{"compound": "MgZnO2", "system": "(001) film, about 11 Å thick, with Mn for the outermost Zn", "method": "PBEsol", "work function φ [eV]": 2.38}
{"compound": "NbWTi2O8", "space_group": "Cmmm", "system": "neutral missing O atom (next to 2 Ti and 1 W), 24-atom cell, chemical potentials of the pure elements", "method": "PBEsol", "E_f [eV]": 5.93}
{"compound": "Cu3Au-type MnPt3(111)", "system": "d_slab = 4.5 Å", "method": "LDA (VWN)", "calculated band-gap energy [eV]": 0.00}
{"compound": "Hg2PBr", "space_group": "R3m", "system": "neutral missing Hg atom (3-fold site), 28-atom cell, chemical potentials of the pure elements", "method": "PBE", "E_f [eV]": 1.46}
{"compound": "IrCo2NiAl4", "space_group": "Pmm2", "system": "neutral Co antisite on the Ni site, 32-atom simulation cell", "method": "PBEsol", "mean outward relaxation of the nearest neighbours around the defect [Å]": -0.015, "greatest distance moved by any host atom [Å]": 0.019}
{"compound": "alpha-PbO2-type SnO2(100)", "system": "d_slab = 4.8 Å", "method": "PBE", "surface energy per unit area [J/m²]": 1.38}
{"compound": "cubic BAs", "space_group": "F-43m", "system": "neutral interstitial As, 54-atom host supercell, As-rich regime", "method": "PBE+D3(BJ)", "remark": "doubtful: it includes the strain energy of another functional's geometry", "E_f [eV]": 7.92}
{"compound": "B1 ZrN", "system": "neutral interstitial N, 32-atom host supercell, Zr-rich regime", "method": "PET-OMAD-S (machine-learned potential)", "E_f [eV]": 7.29}
{"compound": "LaLuO3(11-20)", "space_group": "P3m1", "system": "d_slab = 3.8 Å", "method": "LAK", "ionisation energy [eV]": 4.86}
{"compound": "NbMo", "space_group": "P2/m", "system": "(100) surface, 6.5 Å film", "method": "r2SCAN", "remark": "doubtful: it includes the strain energy of another functional's geometry", "surface energy per unit area [J/m²]": 3.07}
{"compound": "bcc K", "method": "PBE", "electronic DOS in a window of about ±0.2 eV centered on the Fermi energy [states/eV per atom]": 0.739, "average Fermi velocity [10⁵ m/s]": 8.365}
{"compound": "bcc Cr", "method": "rev-vdW-DF2", "electronic DOS in a window of about ±0.2 eV centered on the Fermi energy [states/eV per atom]": 0.707, "average Fermi velocity [10⁵ m/s]": 5.313}
{"compound": "trigonal Te", "space_group": "P3_121", "system": "neutral F interstitial, 27-atom simulation cell", "lab value": "undoped Te (P3121): band gap 0.33 eV (298 K)", "method": "PBE", "calculated energy gap between occupied and unoccupied states [eV]": 0.000, "calculated width of the largest electronic gap close to EF [eV]": 0.202}
{"compound": "ordered Sn0.5Ge0.5S0.5Te0.5", "space_group": "R3m", "method": "PBE", "remark": "doubtful: it includes the strain energy of another functional's geometry", "heat of formation [eV per atom]": -0.22}
{"compound": "Hf2WTiO8", "space_group": "Cmmm", "system": "neutral missing Hf atom, 24-atom cell, chemical potentials of the pure elements", "method": "LDA", "remark": "doubtful", "E_f [eV]": 5.63}
{"compound": "Ru2FePb", "space_group": "Fm-3m", "method": "PBEsol", "average Fermi velocity [10⁵ m/s]": 3.767, "maximum site-projected spin moment [μB]": 3.139}
{"compound": "In5BN4P2", "space_group": "P3m1", "system": "Ge substituting for In (site 1 of 5), 1 in 15", "method": "PBEsol", "substitution energy [eV]": 0.51}
{"compound": "ordered Si1.5Ge1.5N4", "space_group": "Pm", "method": "PBEsol", "V/N [Å³ per atom]": 11.4}
{"compound": "1T-IrTe2", "lab value": "IrTe2 (C2): volume 23.77 Å³/atom (100 K, diffraction)", "method": "PET-MAD-S 1.6 (machine-learned potential)", "V/N [Å³ per atom]": 24.7}
{"compound": "GaAl2P3", "space_group": "Imm2", "method": "PBEsol", "heat of formation [eV per atom]": -0.51}
{"compound": "Rh3Co2Al5", "space_group": "C2/m", "system": "(100) surface, 12.0 Å film", "method": "PBE", "electronic DOS in a window of about ±0.2 eV centered on the Fermi energy [states/eV per atom]": 0.453}
{"compound": "AuCd-type MoIr(100)", "system": "d_slab = 6.7 Å", "method": "PBE", "electronic DOS in a window of about ±0.2 eV centered on the Fermi energy [states/eV per atom]": 1.150}
{"compound": "3C-SiC", "system": "neutral H interstitial, 54-atom host supercell, Si-rich regime", "method": "PBE", "E_f [eV]": 2.59}
{"compound": "Ca3Zn3B2N6", "space_group": "I4mm", "method": "MACE-MPA-0 (machine-learned potential)", "V/N [Å³ per atom]": 13.1}